revPBE run on Ba2Mn3As2O2 (I-4m2) finished: calculated VBM–CBM gap = 0.00 eV
r2SCAN+rVV10 run on Be2RuPt intermetallic (P4/mmm), +1.2% shear strain between [100] and [001] finished: calculated VBM–CBM gap = 0.00 eV
GGA-PBEsol run on SnO2 (P42/nmc) finished: calculated VBM–CBM gap = 0.93 eV [measured: SnO2 (P42/mnm): band gap = 3.6 eV (300 K, optical)]
HSE06@PBE run on PbGe3S4 (Pm) finished: calculated VBM–CBM gap = 1.29 eV